{"compound": "Ag₂BeSnSe₄", "space_group": "#121", "method": "r2SCAN+rVV10", "incompressibility [GPa]": 59}
{"compound": "Hf4TiC5", "space_group": "R-3m", "method": "DFT (r2SCAN)", "incompressibility [GPa]": 246}
{"compound": "Ta₇Fe₆", "space_group": "#166", "method": "DFT (r2SCAN)", "incompressibility [GPa]": 202}
{"compound": "ordered Cu₃Sn₀.₅Ge₀.₅", "space_group": "#25", "method": "DFT (r2SCAN)", "incompressibility [GPa]": 133}
{"compound": "MnCoAl₅", "space_group": "#123", "method": "DFT (r2SCAN)", "incompressibility [GPa]": 109}
{"compound": "NaZn(OH)₃", "space_group": "#106", "method": "r2SCAN+rVV10", "incompressibility [GPa]": 44}
{"compound": "BaGaBi₂", "space_group": "#15", "method": "r2SCAN+rVV10", "incompressibility [GPa]": 33}
{"compound": "MgIn2S4", "space_group": "Fd-3m", "method": "r2SCAN+rVV10", "incompressibility [GPa]": 75}
{"compound": "Ta11W5", "space_group": "Pm", "method": "DFT (r2SCAN)", "incompressibility [GPa]": 232}
{"compound": "olivine-type Na₂BeF₄", "method": "r2SCAN+rVV10", "incompressibility [GPa]": 45}
{"compound": "Ca₃FeMoO₇", "space_group": "#8", "method": "r2SCAN+U", "incompressibility [GPa]": 129}
{"compound": "BiSn₄Te₃", "space_group": "#139", "method": "r2SCAN+rVV10", "incompressibility [GPa]": 48}
{"compound": "VCoP", "space_group": "Pnma", "method": "DFT (r2SCAN)", "incompressibility [GPa]": 213}
{"compound": "CaSn₃", "space_group": "#221", "method": "DFT (r2SCAN)", "incompressibility [GPa]": 50}
{"compound": "ZrGe", "space_group": "Pnma", "method": "r2SCAN+rVV10", "incompressibility [GPa]": 136}
{"compound": "Y2Ni2Sn", "space_group": "Immm", "method": "DFT (PBEsol)", "incompressibility [GPa]": 100}
{"compound": "Cu₂ZnGeTeS₃", "space_group": "#1", "method": "DFT (r2SCAN)", "incompressibility [GPa]": 73}
{"compound": "cubic perovskite NaMoO₃", "method": "DFT (r2SCAN)", "incompressibility [GPa]": 214}
{"compound": "Na₂SO₃", "space_group": "#147", "method": "DFT (r2SCAN)", "incompressibility [GPa]": 47}
{"compound": "Hf4ZnN2", "space_group": "Cmcm", "method": "DFT (r2SCAN)", "incompressibility [GPa]": 192}
{"compound": "La₂IrGa", "space_group": "#11", "method": "DFT (r2SCAN)", "incompressibility [GPa]": 60}
{"compound": "Cd₂PCl₂", "space_group": "#14", "method": "r2SCAN+rVV10", "incompressibility [GPa]": 48}
{"compound": "Er₄UC₄", "space_group": "#12", "method": "DFT (r2SCAN)", "incompressibility [GPa]": 120}
{"compound": "ScB₃O₆", "space_group": "#5", "method": "r2SCAN+rVV10", "incompressibility [GPa]": 72}
{"compound": "GaTiO₃", "space_group": "#147", "method": "DFT (r2SCAN)", "incompressibility [GPa]": 125}
{"compound": "MAB phase Mn₂AlB₂", "space_group": "#65", "method": "DFT (r2SCAN)", "incompressibility [GPa]": 137}
{"compound": "Tl8S3Cl2", "space_group": "C2/m", "method": "r2SCAN+rVV10", "incompressibility [GPa]": 17}
{"compound": "Rb₂Mn₃Te₄", "space_group": "#72", "method": "DFT (r2SCAN)", "incompressibility [GPa]": 20}
{"compound": "Hg₂WO₄", "space_group": "#15", "method": "r2SCAN+U", "incompressibility [GPa]": 65}
{"compound": "ordered Hg₀.₂Cd₀.₈S", "space_group": "#82", "method": "DFT (r2SCAN)", "incompressibility [GPa]": 60}
{"compound": "spinel CuCr₂Se₄", "method": "DFT (r2SCAN)", "incompressibility [GPa]": 80, "lab value": "bulk modulus 82 GPa (powder, 300 K, diamond-cell X-ray diffraction in helium)"}